Task: estimate the LAK result for Ru4As6BiP (space group Cm) (remark: doubtful: it includes the strain energy of another functional's geometry).
Answer: E_form -0.28 eV per atom

Q: What does r²SCAN give for ZrPd2P2 (space group P-3m1)?
A: The phonon contribution to the basal-plane electrical resistivity at room temperature is 25.41 uOhm cm, the 300 K lattice-scattering resistivity along c is 21.43 uOhm cm, the λ is 0.638 and the mean free path le of conduction electrons at room temperature is 4.047 nm.

Q: What does r2SCAN+SOC give for LaCuO3 (space group R-3c) (uniaxially strained by -1.2% along [0001])?
A: The volume is 11.4 Å³/atom.
In the lab, unstrained LaCuO3 (R-3c) shows a volume of 11.54 Å³/atom (diffraction).

Task: estimate the LDA result for Mg2CdHgS2Se2 (space group Pmm2) (-1.5% isotropic strain within the (010) plane).
Answer: elastic strain energy 3.005 meV/atom and average in-plane stress (tensile positive) -1.231 GPa

Q: What does rev-vdW-DF2 give for ZrS2 (space group R-3m) (+1.5% biaxial strain in the (0001) plane)?
A: The calculated min. direct gap is 1.387 eV.

Q: What does HSE06 give for Nb10AgAu (space group C2/m)?
A: The E_form is 0.05 eV per atom.

Task: estimate the OFR2 result for ordered SnS0.25Se0.75 (space group R-3m) (uniaxially strained by -3.6% along [1-100]).
Answer: elastic strain energy 6.259 meV/atom and uniaxial tensile stress (negative in compression) -2.037 GPa

Q: What does PBEsol give for In2GaTe2Se (space group P-3m1) (+3% equibiaxial strain in (11-20), other strain components zero) (remark: doubtful)?
A: The DOS within ~0.2 eV of EF is 0.436 states/eV per atom.

Q: What does PBEsol give for Cs5K3S2Se2 (space group Cm)?
A: The average ε∞ is 3.550 and the directionally averaged long-wavelength refractive index is 1.884.

Q: What does TM give for YMgPt2Sb2 (space group P-4m2)?
A: The DOS within ~0.4 eV of EF is 0.325 states/eV per atom and the E_mix (ref. MgPtSb and YPtSb, both F-43m) is 36.35 meV/atom.

Q: What does LDA give for GaIn3As4 (space group P-3m1) (remark: doubtful)?
A: The DOS within ~0.2 eV of EF is 0.429 states/eV per atom.

Task: estimate the SevenNet-0 (machine-learned potential) result for ScTaO4 (space group I41md) (remark: without LO-TO splitting).
Answer: highest Γ-point phonon frequency 786 1/cm

Q: What does SevenNet-0 (machine-learned potential) give for Mg6TiO8 (space group Fm-3m) (-1.5% uniaxial strain along [001])?
A: The elastic strain energy is 1.114 meV/atom and the uniaxial tensile stress (negative in compression) is -2.340 GPa.

Q: What does BEEF-vdW give for Eu2Ag2Al (space group Immm)?
A: The net magnetization is 2.86 μB per atom.

Q: What does PET-MAD-S 1.6 (machine-learned potential) give for ScHf2N (space group Cmmm)?
A: The bulk modulus K is 114 GPa.

Task: estimate the r²SCAN result for Ni2AuSn2 (space group P3m1).
Answer: lowest optical phonon frequency at Γ (imaginary shown as negative) 60.12 1/cm

Task: estimate the r²SCAN result for Cs2NaZnF6 (space group Fm-3m) (P = 4 GPa).
Answer: volume 15.3 Å³/atom

Task: estimate the r²SCAN result for MgO (space group R3m) (using the ZnO cell parameters).
Answer: lowest optical phonon frequency at Γ (imaginary shown as negative) 101.2 1/cm

Q: What does PBEsol give for Co3Al2B2 (space group Cmmm)?
A: The E_form is -0.45 eV per atom.

Task: estimate the vdW-DF3-opt1 result for La2CuNi2 (space group Immm).
Answer: volume 19.1 Å³/atom

Task: estimate the evGW@r2SCAN result for AlBiSbInO6 (space group R3) (at 2 GPa).
Answer: calculated min. direct gap 4.722 eV

Task: estimate the HSE06 result for CaAuAgGe2 (space group I-4m2).
Answer: DOS within ~0.2 eV of EF 0.263 states/eV per atom

Q: What does HISS give for Sr3Ti2ZrO9 (space group P-3m1)?
A: The calculated min. direct gap is 4.765 eV.

Q: What does HSE06 give for Mg6ZnAl (space group Pm-3)?
A: The volume is 20.8 Å³/atom.

Task: estimate the PBEsol result for NaH (space group Fm-3m).
Answer: bulk modulus K 24 GPa
Experiment gives it a bulk modulus of 19.4 GPa (powder, high-pressure X-ray diffraction).

Task: estimate the PBEsol result for ZrAgAl (space group P-6m2).
Answer: elastic-constant Debye temperature TD 375.9 K

Q: What does PBEsol give for InGaAlN3 (space group P63mc)?
A: The reciprocal of the direction-averaged inverse hole effective mass is 0.593 m_0, the G_VRH is 83.09 GPa, the E_VRH is 214.1 GPa, the stiffness matrix element C11 is 283.6 GPa and the stiffness matrix element C12 is 112.8 GPa.

Q: What does LDA give for In2GaAl3P6 (space group P3m1) (remark: doubtful: it includes the strain energy of another functional's geometry)?
A: The E_form is -0.40 eV per atom.

Q: What does HSE06 give for beta-cristobalite SiO2 (space group I-42d) (+4.5% isotropic strain within the (100) plane) (remark: doubtful)?
A: The calculated min. direct gap is 6.986 eV, the elastic strain energy is 19.63 meV/atom and the average in-plane stress (tensile positive) is 5.083 GPa.
In experiments on unstrained SiO2 (P42/mnm), the optical gap is 8.75 eV (single crystal, 290 K, optical absorption threshold).

Task: estimate the LDA result for Be2Zn2TeSe3 (space group Pm) (+2% equibiaxial strain in (100), other strain components zero).
Answer: calculated bandgap energy 1.20 eV

Task: estimate the PET-OMAD-S (machine-learned potential) result for ordered Sn0.2Si0.4Ge0.4 (space group Cm).
Answer: E_form 0.06 eV per atom

Q: What does EV93 give for SiGe3O8 (space group P-4) (+1.2% biaxial strain in the (001) plane)?
A: The calculated min. direct gap is 4.649 eV.